DFT results

| formula | space group | system | method | remark | result | observed |
|---|---|---|---|---|---|---|
| Ti3Co2NiSi3 | Amm2 | - | PBE | - | wavenumber of the lowest-lying optical phonon at the Brillouin zone centre (negative if imaginary) 112.0 cm^-1 | - |
| η-AuSn4 | Ccce, No. 68 | - | optB88-vdW | - | atomic volume 27.9 Å³/atom | AuSn4 (Aea2): volume 24.84 Å³/atom (diffraction) |
| MoAs2 | C2/m, No. 12 | Ta replacing Mo, doped with 25% tantalum | PBEsol | - | electronic density of states near the Fermi level (within about 0.4 eV) 0.421 states/eV per atom | - |
| NaMnH4 | Cmmm, No. 65 | (010) surface, 6.8-Å-thick slab | PBE | doubtful: it includes the strain energy of another functional's geometry | specific surface energy 0.06 J/m2 | - |